Computed values

| compound | space group | system | experiment | method | remark | result |
|---|---|---|---|---|---|---|
| Ni2Hg6Zn5 | I-43m | - | - | GGA-PBE | - | atomic volume 17.6 Å3/atom |
| monoclinic Y2HfNbO7 (yttrium hafnium niobium oxide) | Cm, no. 8 | - | - | r²SCAN | - | DOS near EF (about ±0.4 eV) 0.148 states/eV per atom |
| monoclinic iron(II) chloride (FeCl2) | C2/m, no. 12 | - | FeCl2 (CdCl2 type, R-3m): ordered moment = 4.5 μB (for Fe, extrapolated to 0 K) | revPBE | not the ground state | maximum atom-resolved spin moment 3.508 Bohr magnetons |
| Na3TaNb2O9 | Amm2 | - | - | GGA-PBEsol | - | atomic volume 12.3 Å3/atom |
| rhombohedral ReS2Se2W | R3m, no. 160 | - | - | optB88-vdW | - | DOS near EF (about ±0.2 eV) 0.632 states/eV per atom |
| tetragonal Ta2NbCo9 intermetallic | P4/mmm, no. 123 | - | - | MACE-MPA-0 (machine-learned potential) | without LO-TO splitting | ω_max(Γ) 249 cm^-1 |
| Ni2InSb | P4/mmm | - | - | GGA-PBEsol | - | atomic volume 15.6 Å3/atom |
| tetragonal Ba2ZnN2 (barium zinc nitride) | I4/mmm, no. 139 | -2% (100) biaxial strain | - | GGA-PBEsol | doubtful: the gap is so narrow that the bands may be inverted | me* 0.74 mₑ |
| gallium(II) selenide (GaSe) | - | 2D sheet, ε_biax = +0.75% in plane | - | GGA-PBEsol | - | E_strain 0.778 meV per atom; avg. in-plane σ2D (tension > 0) 0.679 N/m |
| wurtzite MgO | P63mc | - | - | SCAN | - | me* 0.36 mₑ |
| trigonal ordered Mg0.25Zn0.75O | P3m1, no. 156 | -1.2% (11-20) biaxial strain | - | PET-OMat-S (machine-learned potential) | - | atomic volume 12.2 Å3/atom |
| ZrSiC2 | P63mc | - | - | GGA-PBEsol | - | mh* (harmonic average over directions) 0.650 mₑ |
| BaZnOSe | Pm | - | - | SevenNet-l3i5 (machine-learned potential) | - | min. optical phonon freq. at Γ (imag. as negative) 23.52 cm^-1 |
| cubic rhodium metal (Rh) | Fm-3m, no. 225 | - | shear modulus = 150 GPa (298 K), Young's modulus = 379 GPa (fcc, 293 K), C11 = 413 GPa (fcc, 300 K), C12 = 194 GPa (fcc, 300 K) | GGA-PBE | - | DOS near EF (about ±0.2 eV) 1.363 states/eV per atom; mean magnitude of the group velocity on the Fermi surface 5.881 10⁵ m/s; G_VRH 152.4 GPa; isotropic Young's modulus in the Voigt–Reuss–Hill (VRH) scheme 381.9 GPa; elastic constant C11 411.2 GPa; elastic constant C12 181.3 GPa |
| monoclinic ordered Zr0.5Ti0.5O2 | C2/m, no. 12 | - | Zr0.5Ti0.5O2 (alloy, Pbcn): band gap = 3.65 eV (diffuse reflectance at room temperature) | r²SCAN | - | calculated minimum direct band gap 3.857 eV |
| orthorhombic TiTaSi4 (titanium tantalum silicide) | F222, no. 22 | -1.6% strain applied along the [100] axis | - | MACE-MPA-0 (machine-learned potential) | - | atomic volume 14.2 Å3/atom |